According to r2SCAN+rVV10, Fe(H2PO2)3 [#148] (remark: without LO-TO splitting) has a top zone-centre optical mode of 2508 1/cm.
According to r2SCAN meta-GGA, Ti5Si4 [#92] has a per-axis rms displacement of Ti atoms from equilibrium at 0 K of 0.040 angstrom and a per-axis rms displacement of Si atoms from equilibrium at 0 K of 0.046 angstrom.
According to r2SCAN meta-GGA, Er2SiO4Se [#57] (at a temperature of 300 K) has a κph ∥ a of 2.4 W/(m·K), a lattice thermal conductivity along the b axis of 3.9 W/(m·K) and a κL along c of 2.1 W/(m·K).
According to r2SCAN meta-GGA, LaY3O6 [#206] (at a temperature of 600 K) has a third- to second-order force ratio F3/F2 in percent at classical thermal displacements of 20, a percent of heat-carrying phonon scattering due to four-phonon processes of 5 and a coherence contribution to lattice thermal conductivity in percent of 21.
Measurements on CaSnO3 (Pnma) find a bulk modulus of 166 GPa (powder, ultrasonic interferometry). At the r2SCAN meta-GGA level, post-perovskite CaSnO3 shows a pressure coefficient of the highest-frequency mode of 6.2 cm-1/GPa, a mode gamma of the highest-energy phonon of 1.32, a lowest mode Grüneisen parameter γi, excluding modes below 50 cm-1 of 0.7 and a B0 of 148 GPa.
According to r2SCAN + SOC, Mg2ScNbN4 [#10] (remark: The undoped crystal's own electrons and holes change the coefficient by 10 μV/K or more up to 10¹⁸ per cm³ at 600 K and up to 10¹⁹ at 900 K, and the second set's often at heavier doping and lower temperature too. Those values, of which some even have their sign reversed, hang on the gap, and on giving electrons and holes the same relaxation time. r2SCAN usually makes a gap too narrow. HSE06 gives these bands a gap of 1.08 eV) has a Seebeck coefficient S (undoped, DOS scattering, 300 K) of -687 μV K⁻¹, a Seebeck coefficient S (undoped, DOS scattering, 600 K) of -422 μV K⁻¹ and a Seebeck coefficient S (undoped, DOS scattering, 900 K) of -304 μV K⁻¹.
At the r2SCAN meta-GGA level, Aurivillius-phase Bi2W2O9 [#60] (at a temperature of 300 K) shows a v_median of heat carriers along the axis of largest κ of 1.6 km s⁻¹ and a τ_median of heat carriers along the axis of largest κ of 2.2 ps.
According to r2SCAN meta-GGA, SrSc2O4 [#227] has a static dielectric constant ε0 of 19.4.
At the r2SCAN meta-GGA level, alpha-cristobalite BeF2 shows a beryllium phonon band centre of 715 1/cm and a fluorine phonon band centre of 339 1/cm.
According to r2SCAN + SOC, Cu3VSeS3 [#160] (remark: The undoped crystal's own electrons and holes change the coefficient by 10 μV/K or more up to 10¹⁸ per cm³ at 900 K, and the second set's often at heavier doping and lower temperature too. Those values hang on the gap, and on giving electrons and holes the same relaxation time. r2SCAN usually makes a gap too narrow. HSE06 gives these bands a gap of 1.88 eV) has a ni at 600 K of 8.5e+15 cm⁻³ and a ni at 900 K of 6.7e+17 cm⁻³.
At the r2SCAN+rVV10 level, Y5AgSe8 [F-43m] (at 600 K) shows a third- to second-order force ratio F3/F2 in percent at classical thermal displacements of 30, a percent of heat-carrying phonon scattering due to four-phonon processes of 23 and a coherence contribution to lattice thermal conductivity in percent of 26.
At the r2SCAN meta-GGA level, EuPtSi [#198] shows a NN Pt–Si separation of 2.33 angstrom and a NN Eu–Pt separation of 3.23 angstrom.
According to r2SCAN + SOC, electrons in Ba6Te5Se [C2/m] has a S at carrier concentration 1e+18 cm⁻³ and T = 300 K of -492 μV K⁻¹, a S at carrier concentration 1e+19 cm⁻³ and T = 300 K of -296 μV K⁻¹, a S at carrier concentration 1e+20 cm⁻³ and T = 300 K of -122 μV K⁻¹ and a S at carrier concentration 1e+21 cm⁻³ and T = 300 K of -26 μV K⁻¹.
According to HSE06 + SOC, CB electrons in Zn2TiO4 [#74] has a S at carrier concentration 1e+18 cm⁻³ and T = 600 K of -611 μV K⁻¹, a S at carrier concentration 1e+19 cm⁻³ and T = 600 K of -414 μV K⁻¹, a S at carrier concentration 1e+20 cm⁻³ and T = 600 K of -228 μV K⁻¹ and a S at carrier concentration 1e+21 cm⁻³ and T = 600 K of -96 μV K⁻¹.
According to r2SCAN+rVV10, SrAuBi2 [Cmcm] has an E_form of -0.53 eV atom⁻¹.
According to r2SCAN meta-GGA, Mg3CdO4 [#31] has a stiffness coefficient c11 of 181 GPa, a stiffness coefficient c12 of 99.9 GPa, a stiffness coefficient c13 of 93.5 GPa, a stiffness coefficient c22 of 179 GPa, a stiffness coefficient c23 of 92.4 GPa and a stiffness coefficient c33 of 158 GPa.